1. WSbO4 (I41/a): LAK density of states within about 0.4 eV of the Fermi level 0.415 states/eV per atom
2. cubic Ca₃CdF₈ (Pm-3m): PBE energy of formation -3.49 eV per atom
3. trigonal CoCuPd (P-3m1), +1.5% biaxial strain in the (0001) plane, other dimensions held: PBEsol (remark: doubtful) mean in-plane stress, positive in tension 6.287 GPa
4. monoclinic Ga₂InN₄Y (P2/m): PBEsol mean distance from the Ga site to its 6 nearest neighbours 2.178 Å
5. rutile O₂Sn: HSE06@PBE computed band gap 2.35 eV [experiment: band gap 3.5 eV (n-type electrode)]
6. trigonal Co₂Cu (P-3m1): r2SCAN density of states within about 0.2 eV of the Fermi level 0.532 states/eV per atom, mean Fermi velocity 5.017 10⁵ m/s, spin polarisation near the Fermi level -50.39 %, largest spin moment on one atom 1.805 μB
7. rutile O₂Ti, +0.75% biaxial strain in the (001) plane: Buckingham (force field) energy relative to the unstrained cell 1.580 meV/atom, mean in-plane stress, positive in tension 3.306 GPa
8. Mn2NF (R-3m): MACE-MPA-0 (machine-learned potential) (remark: not the ground state; without LO-TO splitting) top optical phonon 510 cm⁻¹
9. trigonal FeNi₅ (P-3m1), -2.4% uniaxial strain along [0001]: EAM (force field) volume 10.9 Å³ per atom
10. MoTe₂, ultrathin sheet, +1.5% uniaxial strain in its plane, at right angles to a shortest lattice vector: PBE work function 4.51 eV
11. AgCl₆InRb₂ double perovskite (Fm-3m), -1% biaxial strain in the (001) plane: HSE06@PBE computed band gap 2.26 eV
12. alpha-B₂Mo, +2.25% shear strain between [0001] and [11-20]: r2SCAN mean distance to the nearest neighbour 1.958 Å, shortest distance from B to its first shell of neighbours 1.743 Å, longest distance from B to its first shell of neighbours 1.744 Å
13. orthorhombic HfNZr (Cmmm), +2% uniaxial strain along [010], other dimensions held: vdW-DF-cx density of states within about 0.2 eV of the Fermi level 0.477 states/eV per atom, energy relative to the unstrained cell 6.476 meV/atom, uniaxial stress, positive in tension 6.528 GPa
14. monoclinic InSbSeTe₂ (Cm), on the lattice of BiSbSeTe2: PBEsol mean distance to the nearest neighbour 2.875 Å, mean distance from the In site to its 6 nearest neighbours 2.964 Å
15. tiemannite (HgSe): PBE+U shear modulus (Hill average) 13.80 GPa, Young's modulus (Hill average) 37.36 GPa, elastic constant C11 52.11 GPa, elastic constant C12 37.64 GPa, elastic constant C44 21.23 GPa [experiment: shear modulus 14.8 GPa (isotropic average of measured elastic constants), C11 62.2 GPa (ultrasonic wave velocities), C12 43.1 GPa (single crystal, 298 K), C44 22 GPa (single crystal, 298 K)]
16. tetragonal BaHf₂O₆Pb (P4/mmm), -3% biaxial strain in the (001) plane, other dimensions held: PBE mean electron mass 0.70 electron masses
17. pyrite-type PdS₂: PBE density 5.350 g/cm³, mean distance to the nearest neighbour 2.215 Å, lattice constant a 5.960 Å, mean distance from the S site to its 4 nearest neighbours 2.412 Å [experiment: PdS2 (orthorhombic, Pbca): density 4.71 g/cm³]
18. rhombohedral ordered ScGa₀.₅Al₀.₅O₃ (R3): MACE-MPA-0 (machine-learned potential) shear modulus (Hill average) 87.39 GPa, Young's modulus (Hill average) 224.7 GPa, elastic constant C11 336.1 GPa, elastic constant C12 156.0 GPa, elastic constant C13 97.04 GPa, elastic constant C33 240.9 GPa
19. trigonal ordered MoS₁.₅Te₀.₅ (P3m1), -4.5% biaxial strain in the (0001) plane, other dimensions held: GLLB-SC hole mass (harmonic mean over directions) 0.786 m_e
20. tetragonal F₂LiMg (P4/mmm), at 10 GPa: PBEsol elastic constant C13 44.91 GPa, elastic constant C33 95.72 GPa, elastic constant C44 5.71 GPa, Poisson's ratio (Hill average) 0.374
21. hexagonal ordered Ta₀.₅Nb₀.₅S₂ (P-6m2), +0.8% biaxial strain in the (0001) plane: rVV10 strain normal to the (0001) plane -0.361 %
22. BiSb₅Te₉, ultrathin sheet, -1% uniaxial strain in its plane, at right angles to a shortest lattice vector: HSE06@PBE computed band gap 1.09 eV
23. tetragonal Se₃W (P4/nmm): PBEsol volume 33.4 Å³ per atom
24. fct FePt, +1% biaxial strain in the (001) plane: PBEsol lattice constant a 2.713 Å, lattice constant c 3.678 Å, density 15.40 g/cm³, mean distance to the nearest neighbour 2.657 Å, shortest distance from Pt to its first shell of neighbours 2.657 Å, longest distance from Pt to its first shell of neighbours 2.713 Å [experiment: unstrained FePt (ordered FePt, P4/mmm): a = 2.719, c = 3.722 Å (small tetragonal cell); unstrained FePt (tetraferroplatinum, P4/mmm): density 15.07 g/cm³]
25. Si5Ge4Sn (R3m): PBE computed band gap 0.00 eV
26. TlSe-type InKS₂: PBEsol mean electron mass 0.28 electron masses
27. L10 CoPt, spins alternating (110) planes: PBE net moment 0.00 μB per atom [experiment: CoPt (P4/mmm): net moment 1.2 μB/atom]
28. AgCu2Sn (F-43m): RPBE (remark: doubtful: it includes the strain energy of another functional's geometry) energy of formation 0.17 eV per atom
29. rhombohedral MgO₂Sr (R-3m): LDA volume 12.5 Å³ per atom
30. GeSi4C5 (P3m1): PBEsol mean electron mass 0.37 electron masses
31. orthorhombic BaNiO₃Sr (Imm2), at 3 GPa: PBEsol net moment 0.02 μB per atom
32. tetragonal Ge₂Ta (I4/mmm): PBEsol lattice constant a 3.360 Å, lattice constant c 8.444 Å, density 11.37 g/cm³, mean distance to the nearest neighbour 2.750 Å, shortest distance from Ge to its first shell of neighbours 2.750 Å, longest distance from Ge to its first shell of neighbours 2.837 Å [experiment: Ge2Ta (CrSi2 type, P6222): density 11.392 g/cm³ (X-ray density)]